Q: What does SCAN give for trigonal CdSb2Ti [P3m1, No. 156] (using the CdZrSb2 cell parameters) (remark: doubtful)?
A: The electronic density of states near the Fermi level (within about 0.2 eV) is 0.420 states/eV per atom.

Q: What does GW (G0W0 from PBE) give for wurtzite indium(III) phosphide?
A: The theoretical bandgap is 0.96 eV.
Experiment gives InP (P63mc) a band gap of 1.42 eV (nanostructure, 300 K, photoluminescence).

Q: What does LDA give for tetragonal AlInN4Sb2 [P-4m2, No. 115]?
A: The electronic density of states near the Fermi level (within about 0.2 eV) is 0.381 states/eV per atom.

Task: estimate the HSE06 result for tetragonal Ba2O6RuSn [P4/mmm, No. 123].
Answer: net magnetic moment μ 0.20 μ_B/atom

Q: What does PBEsol give for orthorhombic zirconium oxide (ZrO2) [Pca21, No. 29] (biaxially strained by -1.5% in the (001) plane)?
A: The volume is 11.0 Å³ per atom.
Measurements on unstrained ZrO2 (Pca21) find a volume of 11.28 Å³/atom (diffraction).

Task: estimate the PBE result for orthorhombic Ag2HgSr [Cmcm, No. 63] (+1.2% strain applied along the [001] axis).
Answer: volume 25.4 Å³ per atom

Q: What does LDA give for alpha-caesium perrhenate [I41/amd, No. 141]?
A: The theoretical Eg (direct) is 4.122 eV.

Task: estimate the LDA result for fcc Ca [Fm-3m] (at 4 GPa).
Answer: electronic density of states near the Fermi level (within about 0.2 eV) 0.924 states/eV per atom and average vF 2.584 10⁵ m/s